Simulation summary

zincblende GaN in #216 by vdW-DF-cx -> mean atomic volume 11.7 Å³/atom; vs experimental value: GaN (P63mc): volume 11.52 Å³/atom (diffraction)
4H-Ge by vdW-DF-cx -> mean atomic volume 23.8 Å³/atom; vs experimental value: Ge (Fd-3m): volume 22.64 Å³/atom (298 K, diffraction)